First-principles data

ordered TlSe0.5S0.5 [Ima2, orthorhombic]; rev-vdW-DF2; volume: 28.1 Å³ per atom
AlCoFeV [F-43m, cubic]; SevenNet-l3i5 (machine-learned potential); volume: 11.8 Å³ per atom
TaMo [Cmmm]; PET-MAD-S 1.6 (machine-learned potential); volume: 16.8 Å³ per atom
ordered Mg0.8Cd0.2O [Immm, orthorhombic]; GGA-PBE; volume: 10.5 Å³ per atom
Pb7S6Se [C2/m, monoclinic]; r²SCAN; volume: 27.0 Å³ per atom
Cs2PbGeCl6 [Fm-3m]; GGA-PBEsol; volume: 31.7 Å³ per atom
RuNiCu3 [I4mm]; GGA-PBEsol; volume: 11.6 Å³ per atom
Br5CdClCs2Pb [Pmmm, orthorhombic]; GGA-PBEsol; volume: 36.2 Å³ per atom
fluorite-type Al2Cu; r²SCAN; volume: 15.7 Å³ per atom; vs lab value: Al2Cu (I4/mcm): volume 14.96 Å³/atom (diffraction)
CoFePt [Imm2, orthorhombic]; GGA-PBEsol; volume: 12.4 Å³ per atom
ordered In0.5Ga0.25Al0.25Sb0.75As0.25 [Cm, monoclinic]; PET-OMAD-S (machine-learned potential); volume: 30.0 Å³ per atom
BaAl2P2 [P63/mmc]; MACE-MPA-0 (machine-learned potential); volume: 24.3 Å³ per atom
L12 PtAu3 [Pm-3m]; GGA-PBE; volume: 17.3 Å³ per atom
HfTiO4 [P21]; GGA-PBEsol; volume: 10.5 Å³ per atom
ordered Mg0.25Cd0.5Zn0.25Te [I-4, tetragonal]; GGA-PBEsol; volume: 32.3 Å³ per atom
ordered InGa0.5Al0.5O3 [R3, rhombohedral]; PBE+D3(BJ); volume: 10.8 Å³ per atom
ordered Sn0.5Si0.25Ge0.25O2 [Imm2, orthorhombic]; GGA-PBE; volume: 10.8 Å³ per atom
Ag2AlCu [P3m1, trigonal]; PET-OMat-S (machine-learned potential); volume: 15.8 Å³ per atom
orthorhombic tridymite (O2Si) [C2221, orthorhombic]; MACE-MPA-0+D3(BJ) (machine-learned potential); volume: 14.8 Å³ per atom; vs lab value: volume 15.08 Å³/atom (diffraction)
CrHfN3Ti [I4mm, tetragonal]; GGA-PBEsol; volume: 9.9 Å³ per atom
CaRuO3 [Pnma]; MACE-MPA-0 (machine-learned potential); volume: 11.7 Å³ per atom; vs lab value: volume 11.29 Å³/atom (diffraction)
W2S5O [I4/mmm]; PET-MAD-S 1.6 (machine-learned potential); volume: 23.1 Å³ per atom
HfNZr [Cmmm, orthorhombic]; r²SCAN; volume: 15.8 Å³ per atom
O4SiTi [I41md, tetragonal]; GGA-PBE; volume: 9.4 Å³ per atom
ordered Sn0.5Ge0.5Se0.5Te0.5 [R3m, rhombohedral]; PET-MAD-S 1.6 (machine-learned potential) (remark: doubtful: it relaxed to a cell whose proportions differ from the given one's by over 8%); volume: 28.4 Å³ per atom
O6Pb2SSe [Pm, monoclinic]; GGA-PBEsol; volume: 15.0 Å³ per atom
BaCdFP [P4/nmm, tetragonal]; GGA-PBE; volume: 22.9 Å³ per atom
SSeW [Imm2, orthorhombic]; rev-vdW-DF2; volume: 19.5 Å³ per atom
GeSb2SeTe3 [R3m, rhombohedral]; rev-vdW-DF2; volume: 29.9 Å³ per atom
rutile-type H2Mg; PET-MAD-S 1.6+D3(BJ) (machine-learned potential); volume: 9.8 Å³ per atom; vs lab value: volume 10.27 Å³/atom (diffraction)
Ge3Si3N8 [Pm]; GGA-PBEsol; volume: 11.4 Å³ per atom
ordered PtGe0.5Si0.5 [P21/m, monoclinic]; GGA-PBE; volume: 16.2 Å³ per atom